Compound; Space group; Case; Functional; Remark; Result; lab value
NiCoIn2Sb2; -; (11-20)-oriented film, about 9 Å thick ({110} on the underlying cubic axes), with Cu for the outermost Co; HSE06; -; density of states within about 0.2 eV of the Fermi level 0.267 states/eV per atom; -
Ag2SbAsSe2; Pmn21; -; r²SCAN; -; formation energy -0.12 eV per atom; -
Bi4Au2Rh; C2/m, no. 12; neutral Bi_{Rh}, 28-atom cell; optB88-vdW; -; density of states within about 0.4 eV of the Fermi level 0.481 states/eV per atom; -
(001)-oriented KCsO surface; C2/m, no. 12; 13.5 Å film; r²SCAN; -; electron affinity 0.87 eV; -
Cu3AlTi; R3m, no. 160; -; EAM (force field); -; highest zone-centre vibration of the computed cell 282.9 cm⁻¹; -
Ca2Zn2SiGe; P-6m2; (11-20) surface, 8.4 Å film; r²SCAN; -; ionization energy 3.72 eV; -
(110)-oriented Sc5GeTe4 surface; I4/m, no. 87; 12.9 Å film; HSE12s+SOC; -; density of states within about 0.2 eV of the Fermi level 0.519 states/eV per atom; -
MoSeTe; P63mc; sheet, 4 layers; rev-vdW-DF2; -; "mean distance to the nearest neighbour 2.610 Å; height between the outermost atoms 23.77 Å; mean spacing of the layers 6.759 Å"; -
Ti3Sn; Pm-3m; Li substituting for Sn, 1 in 8; HISS; -; density of states within about 0.4 eV of the Fermi level 0.811 states/eV per atom; -
(111)-oriented Rh6Ti2B surface; Fm-3m, no. 225; 13.5 Å film; HISS; doubtful: it includes the strain energy of another functional's geometry; surface energy 2.59 J/m²; -
(10-10)-oriented Bi2NiAu surface; P-3m1, no. 164; 11.3 Å film; GGA-PBEsol; -; surface energy 0.65 J/m²; -
MoTa7; Im-3m, no. 229; neutral Va_{Ta} (next to 2 Mo and 6 Ta), 32-atom cell, Ta-rich; mBEEF; doubtful: it includes the strain energy of another functional's geometry; formation energy 3.53 eV; -
SrPdCuGe2; I-4m2; -; LDA; -; density of states within about 0.2 eV of the Fermi level 0.483 states/eV per atom; -
GeSb4STe6; P-3m1, no. 164; Hg_{Sb} (next to 6 Te), 1 in 16; LDA; doubtful: it includes the strain energy of another functional's geometry; substitution energy 0.34 eV; -
(11-20)-oriented Al5Ni2Rh2Ir surface; R3m, no. 160; 4.2 Å film; N12; -; work function 4.60 eV; -
ZrV2Ga4; I4/mmm; (101) surface, 12.0 Å film; HSE06; -; density of states within about 0.2 eV of the Fermi level 0.364 states/eV per atom; -
(010)-oriented Zn3CuAg2 surface; Cmmm, no. 65; 19.0 Å film; PET-OMat-S (machine-learned potential); -; surface energy 0.92 J/m²; -
CuIrS2; -; (11-20) film, about 14 Å thick (on the ordered crystal's own axes), with Ti for the outermost Ir; HSE06; -; calculated band gap 0.00 eV; -
SnGe2SiSe8; P-4, no. 81; neutral Sn_{Si}, 48-atom cell, from the pure elements; GGA-PBEsol; -; formation energy 0.44 eV; -
IrCo2Ni; P4/mmm; -; HSE06; -; formation energy -0.18 eV per atom; -
YNiGe; Pnma; -; GGA-PBEsol; -; density of states within about 0.4 eV of the Fermi level 0.574 states/eV per atom; -
(110)-oriented SrBa2SeO6 surface; Fm-3m, no. 225; 11.8 Å film; GGA-PBEsol; -; surface energy 1.08 J/m²; -
Ga2AlTl3Se4Te2; Cm, no. 8; -; r²SCAN+D4; doubtful: it includes the strain energy of another functional's geometry; formation energy -0.40 eV per atom; -
(010)-oriented PbK2SeTe surface; P2_1/m, no. 11; 6.8 Å film; PBEsol+D3; -; electron affinity 2.06 eV; -
zinc-blende ScN; F-43m, no. 216; -; PET-OMat-S (machine-learned potential); -; bulk modulus 139 GPa; ScN (Fm-3m): bulk modulus 221 GPa (powder, synchrotron XRD in a diamond anvil cell to 53.9 GPa)
K2Rb2HClBr2; P2/m, no. 10; -; GGA-PBEsol; -; volume 33.6 Å³ per atom; -
Ga3Co4Ge; P4/mmm, no. 123; Ni_{Co} (8-fold site), 1 in 16; GGA-PBEsol; -; "lattice constant a 2.850 Å; lattice constant c 11.44 Å; mean distance from the doped site to its 8 nearest neighbours 2.478 Å; change in volume per atom 0.288 %"; -
SnTi5; -; (100)-oriented film, about 8 Å thick; HSE06; -; calculated band gap 0.00 eV; -
(11-20)-oriented Zr2SbP surface; P6_3/mmc, no. 194; 5.7 Å film; r²SCAN; -; calculated band gap 0.00 eV; -
Zn3SeTe2; P63mc; (10-10) surface, 3.6 Å film; LDA; -; ionization energy 5.53 eV; -
Al5Ni2Ta; I4/mmm, no. 139; -; r²SCAN; -; density of states within about 0.2 eV of the Fermi level 0.263 states/eV per atom; -
MgGeN2; P2_1/c, no. 14; -; PET-OMat-S+D3(BJ) (machine-learned potential); -; bulk modulus 136 GPa; -